First-principles data

GGA-PBE predicts that ZrTi3O8 (C222) (-1.5% biaxial strain in the (010) plane) has a distance from zirconium to the furthest atom in its first coordination sphere of 2.144 Å and an out-of-plane strain normal to (010) of 2.232 %.
MACE-MPA-0 (machine-learned potential) predicts that YLiS2O8 (Amm2, #38) has a volume of 12.1 Å³ per atom.
PET-MAD-S 1.6 (machine-learned potential) predicts that ordered LiTa0.5Nb0.5O3 (R3, #146) (+0.8% strain applied along the [11-20] axis) has an energy difference ΔE with respect to the unstrained lattice of 0.394 meV/atom and a σ_uniaxial (tensile > 0) of 1.501 GPa.
GGA-PBE predicts that WV2 (Fd-3m, #227) has a Poisson's ratio (Voigt–Reuss–Hill average) of 0.319, a longitudinal sound velocity vl (polycrystalline) of 5.707 km/s, a polycrystalline transverse sound velocity of 2.939 km/s and a Debye temperature from elastic constants of 404.0 K.
GGA-PBEsol gives In2Ga3AlP6 (Cm, #8) (-3% strain applied along the [010] axis) a distance from indium to the furthest atom in its first coordination sphere of 2.536 Å and a mean transverse strain ε_trans of 0.717 %.
PET-OMat-S (machine-learned potential) predicts that TiCoPd3Si10 (R3m) has an enthalpy of formation of -0.28 eV/atom.
GGA-PBE predicts that Ta3Nb2VN6 (P-6, #174) (+0.5% strain applied along the [0001] axis) has a mean density of states in a window of roughly ±0.4 eV centred on EF of 0.172 states/eV per atom, an energy difference ΔE with respect to the unstrained lattice of 0.471 meV/atom and a σ_uniaxial (tensile > 0) of 2.807 GPa.
GGA-PBEsol predicts that InNaO (P4/mmm, #123) (biaxial ε∥ = +2.4%, (001) plane) has a cell parameter a of 3.428 Å, a cell length c of 4.411 Å, a mass density of 4.928 g/cm³, a ⟨dNN⟩ of 2.278 Å, a shortest center-to-vertex distance in the O coordination polyhedron of 2.206 Å and a distance from oxygen to the furthest atom in its first coordination sphere of 2.424 Å.
MACE-MPA-0 (machine-learned potential) gives CdMn2ZnSe4 (Pm) (-1.5% biaxial strain in the (100) plane) an energy difference ΔE with respect to the unstrained lattice of 2.844 meV/atom and an average of the two in-plane principal stresses (tension taken as positive) of -1.149 GPa.
GGA-PBEsol gives hcp Re (P6_3/mmc, #194) ((0001)-plane biaxial strain: +1.5%, cell clamped out of plane) a mean density of states in a window of roughly ±0.2 eV centred on EF of 0.847 states/eV per atom, an energy difference ΔE with respect to the unstrained lattice of 18.75 meV/atom and an average of the two in-plane principal stresses (tension taken as positive) of 12.97 GPa.
GGA-PBEsol predicts that β-LiAl (Fd-3m, #227) (biaxial ε∥ = +1%, (111) plane) has a mean density of states in a window of roughly ±0.2 eV centred on EF of 0.180 states/eV per atom, a mean carrier speed at the Fermi energy of 5.524 10⁵ m/s, an energy difference ΔE with respect to the unstrained lattice of 1.043 meV/atom and an average of the two in-plane principal stresses (tension taken as positive) of 1.240 GPa.
GGA-PBEsol gives MgTeO4 (Cmcm, #63) a CBM effective mass of 0.38 m_0.
optB86b-vdW predicts that TiTaNb2N4 (P4/mmm, #123) (at 4.5 GPa) has a volume of 10.4 Å³ per atom.
r²SCAN predicts that spinel Y2CdS4 (Fd-3m, #227) (at 1 GPa) has a volume of 25.1 Å³ per atom.
SevenNet-0 (machine-learned potential) gives PbSi7C8 (P3m1, #156) an enthalpy of formation of 0.05 eV/atom.
rSCAN gives ordered In0.5Ga0.5N (P3m1, #156) a calculated E_gap of 0.54 eV. As measured, In0.5Ga0.5N (alloy, wurtzite, P63mc) has a band gap of 1.75 eV (film, 295 K, optical absorption).